First-principles data

| compound | symmetry | system | functional | remark | result | expt. |
|---|---|---|---|---|---|---|
| AlIn2GaO6 | R3 | - | PBEsol | - | theoretical E_g^dir 2.484 eV | - |
| rhombohedral In3AlAs3Sb | R3m | - | PET-OMat-S (machine-learned potential) | - | formation energy -0.20 eV per atom | - |
| wurtzite ZnSe | P6_3mc | - | PBEsol | without LO-TO splitting | highest optical phonon frequency at Γ 214 cm⁻¹ | ZnSe (zinc blende, F-43m): highest zone-centre phonon = 205 cm⁻¹ (powder, 300 K, Raman scattering) |
| GaLu3O6 | R3 | on the lattice of GaSc3O6 | r²SCAN | - | effective mass of electrons 0.41 m0 | - |
| ZrNCl | - | sheet, uniaxial strain ε_yy = -0.75%, y in-plane and ⊥ shortest lattice vector | SevenNet-0 (machine-learned potential) | - | lowest optical phonon frequency at Γ (imaginary shown as negative) 99.19 cm⁻¹ | - |
| tetragonal barium hafnium titanium oxide Ba3HfTi2O9 | P4/mmm | +2% strain applied along the [001] axis | rSCAN | - | effective mass of electrons 0.71 m0 | - |
| rhombohedral scandium indium oxide ScInO3 | R32 | - | revPBE | doubtful: it includes the strain energy of another functional's geometry | formation energy -2.37 eV per atom | - |
| CGeSi4 | Imm2 | -1.5% uniaxial strain along [100] | GFN1-xTB (tight binding) | - | cell volume per atom 18.0 Å³/atom | - |